Formula, Symmetry, Case, Theory, Computed band gap [eV], expt.
monoclinic Pd3Pt3CoAl2, #8, -, r2SCAN, 0.00, -
(110) tetragonal BaCrO4 surface, #141, thickness t = 8.3 Å, HSE06, 4.02, "bulk BaCrO4 (Pnma): band gap = 2.63 eV (powder, UV-visible diffuse reflectance)"